First-principles data

With r²SCAN, we obtain for the Al-Ta-W compound AlTa2W8 (#12) an atomic volume of 16.2 Å³ per atom.
With r²SCAN, we obtain for WAs (Pnma) (+1% biaxial strain in the (001) plane) an atomic volume of 16.5 Å³ per atom.
Calculations on the Y-Pd-Zn compound Y3Pd2Zn4 (#12) with r²SCAN yield an atomic volume of 19.9 Å³ per atom.
Calculations on Pb5SSe4 (#12) ((001)-plane biaxial strain: +1%) with GGA-PBEsol yield an atomic volume of 28.2 Å³ per atom.
Calculations on CoTi2O4 (cobalt titanium oxide) (#227) with GGA-PBEsol (remark: doubtful) yield an atomic volume of 10.5 Å³ per atom.
With HSE, we obtain for CrMnAs2 (chromium manganese arsenide) (#31) ((100)-plane biaxial strain: +1%) (remark: doubtful: it relaxed to a cell whose proportions differ from the given one's by over 8%) an atomic volume of 17.9 Å³ per atom.
Calculations on the Sr-Mg-Ag-In compound SrMgAg2In2 (#164) ((0001)-plane biaxial strain: +1%) with GGA-PBEsol yield an atomic volume of 24.4 Å³ per atom.
Calculations on Ta2NbSiC4 (P3m1) with PET-OMAD-S (machine-learned potential) yield an atomic volume of 13.1 Å³ per atom.
With r²SCAN, we obtain for elemental iron (#225) (+1.5% axial strain in the [111] direction) (remark: doubtful) an atomic volume of 12.4 Å³ per atom. In the lab, unstrained Fe (Fm-3m) shows a volume of 11.58 Å³/atom (diffraction).
Calculations on Na4CuI5 (R-3m) with GGA-PBEsol yield an atomic volume of 30.1 Å³ per atom.
With r²SCAN, we obtain for Al2YBN4 (#10) an atomic volume of 9.7 Å³ per atom.
With TM, we obtain for columbium (#227) an atomic volume of 18.5 Å³ per atom. In experiments on Nb (Im-3m), the volume is 18.56 Å³/atom (diffraction).